First-principles data

RbIBr2 (C2/m) | PBEsol | cell volume per atom 36.6 Å³/atom
tetragonal CoLaSi3 (I4mm) | PBEsol | cell volume per atom 16.5 Å³/atom
orthorhombic Au4CsRbP2 (F222) | PET-OMAD-S (machine-learned potential) | cell volume per atom 31.2 Å³/atom
rhombohedral Ca3Ba3AsP5 (R3) | HSE12 | cell volume per atom 29.3 Å³/atom
orthorhombic TiTa4C5 (Immm) | MACE-MPA-0 (machine-learned potential) | cell volume per atom 11.0 Å³/atom
triclinic Pt2ScLaO8 (P-1) | r2SCAN | cell volume per atom 13.7 Å³/atom
InGa2BP4 (Amm2) | GFN1-xTB (tight binding) | cell volume per atom 20.6 Å³/atom
InAlGa2As2P2 (Pm) | SCAN | cell volume per atom 22.7 Å³/atom
orthorhombic AlGa2InIrCa (Pmma) | r2SCAN | cell volume per atom 19.4 Å³/atom
orthorhombic AgAu (Imma) | EAM (force field) | cell volume per atom 16.7 Å³/atom
SrZrSbAsO8 (Cm) | HSE06 | cell volume per atom 15.9 Å³/atom
Ba2AuO4 (I4/mmm) | MACE-MPA-0 (machine-learned potential) | cell volume per atom 17.2 Å³/atom
rhombohedral GaYSe2 (R3m) | AM05 | cell volume per atom 25.5 Å³/atom
SrCaTi2F12 (R-3m) | PBEsol | cell volume per atom 12.4 Å³/atom
monoclinic In2CdCu2Se5 (Cm) | r2SCAN | cell volume per atom 25.4 Å³/atom
hexagonal MgCa5 (P-6m2) | MEAM (force field) | cell volume per atom 39.6 Å³/atom
monoclinic GaScY2N4 (C2/m) | MACE-MPA-0+D3(BJ) (machine-learned potential) | cell volume per atom 12.4 Å³/atom
Ti5Pd6Al (Immm) | PBEsol | cell volume per atom 14.8 Å³/atom
tetragonal Ni4CaGe6 (I-42m) | MACE-MPA-0 (machine-learned potential) | cell volume per atom 16.1 Å³/atom
hexagonal Sr3Na3P2Sb (P-62m) | MACE-MPA-0+D3(BJ) (machine-learned potential) | cell volume per atom 26.4 Å³/atom
tetragonal Y4Sb2PBi (P4/mmm) | PET-OMat-S (machine-learned potential) | cell volume per atom 28.7 Å³/atom
monoclinic SnTiS3Se (Cm) | r²SCAN+D3(BJ) | cell volume per atom 22.3 Å³/atom
monoclinic AlIn2PSb2 (Pm) | r2SCAN | cell volume per atom 29.8 Å³/atom
Ba4Sr3CaBi4 (I-42m) | PBEsol | cell volume per atom 40.1 Å³/atom
Au3Al3SeS5 (Cm) | PBEsol | cell volume per atom 19.6 Å³/atom
VCo (Pm-3m) | r2SCAN | cell volume per atom 12.1 Å³/atom
tetragonal Ru2NbTi (P4/mmm) | PBEsol | cell volume per atom 14.8 Å³/atom
orthorhombic Nb5TiGe2 (Amm2) | PBEsol | cell volume per atom 16.5 Å³/atom
orthorhombic WTiSi (Pnma) | PET-OMAD-S (machine-learned potential) | cell volume per atom 15.0 Å³/atom
orthorhombic B2NP (Pmn21) | PBEsol | cell volume per atom 8.5 Å³/atom
monoclinic AuAgPd16 (C2/m) | PBEsol | cell volume per atom 14.8 Å³/atom
rock-salt VN (Fm-3m) | PBEsol | cell volume per atom 8.4 Å³/atom; vs measured: volume = 8.77 Å³/atom (diffraction)